First-principles data

With GGA-PBEsol, we obtain for rhombohedral CaInSeS in R3m a cell volume per atom of 24 Å³/atom.

With r²SCAN+rVV10, we obtain for Pt2Ni3Ge4 in P3m1 a cell volume per atom of 15 Å³/atom.

With HSE, we obtain for tetragonal RhPdAs in P4/nmm a cell volume per atom of 15 Å³/atom.

Calculations on Zr2Si5C7 in R3m with PET-OMat-S (machine-learned potential) yield a cell volume per atom of 12 Å³/atom.

With r²SCAN+rVV10, we obtain for PdTe in Fm-3m (+1% biaxial strain in the (001) plane) a cell volume per atom of 22 Å³/atom. In the lab, unstrained PdTe (P63/mmc) shows a volume of 21.17 Å³/atom (diffraction).

Calculations on NaAlAsH in P63mc with MACE-MPA-0 (machine-learned potential) yield a cell volume per atom of 19 Å³/atom.

Calculations on trigonal Ba3N2 in P-3m1 with r²SCAN+D3(BJ)-ATM yield a cell volume per atom of 29 Å³/atom.

With GGA-PBEsol, we obtain for V2AlC MAX phase in P63/mmc ((11-20) biaxial strain, ε = -2.4%) a cell volume per atom of 11 Å³/atom.